With DFT (PBEsol), we obtain for Hf2ReRh (No. 225) a volume of 16.9 Å^3/atom.
With DFT (r2SCAN), we obtain for BaMg4SiSb2 (No. 166) a volume of 28.2 Å^3/atom.
Calculations on NbP2H (P63/mmc) with r²SCAN+rVV10 yield a volume of 13.7 Å^3/atom.
With DFT (r2SCAN), we obtain for TiGeO4 (Pmn21) a volume of 9.9 Å^3/atom.
With DFT (r2SCAN), we obtain for LaScBe4C4 (No. 123) a volume of 9.4 Å^3/atom.
With DFT (r2SCAN), we obtain for ZrTi2Os3 (No. 123) a volume of 15.6 Å^3/atom.
Calculations on LaIn2 (P6/mmm) with DFT (r2SCAN) yield a volume of 28.3 Å^3/atom.
Calculations on La3B2N3 (No. 10) with DFT (PBEsol) yield a volume of 16.2 Å^3/atom.
With DFT (PBEsol), we obtain for CsGaI4 (I-4) a volume of 43.5 Å^3/atom.
Calculations on Hg2SnSe4 (No. 111) with hybrid DFT (HSE06) yield a volume of 29.8 Å^3/atom. When Hg2SnSe4 (I-4) is measured, the volume is 27.55 Å³/atom (diffraction).
With r²SCAN+rVV10, we obtain for KTa3S6 (No. 148) a volume of 23.6 Å^3/atom.
With r²SCAN+rVV10, we obtain for Tl4SrSe3 (I4/mcm) a volume of 28.7 Å^3/atom.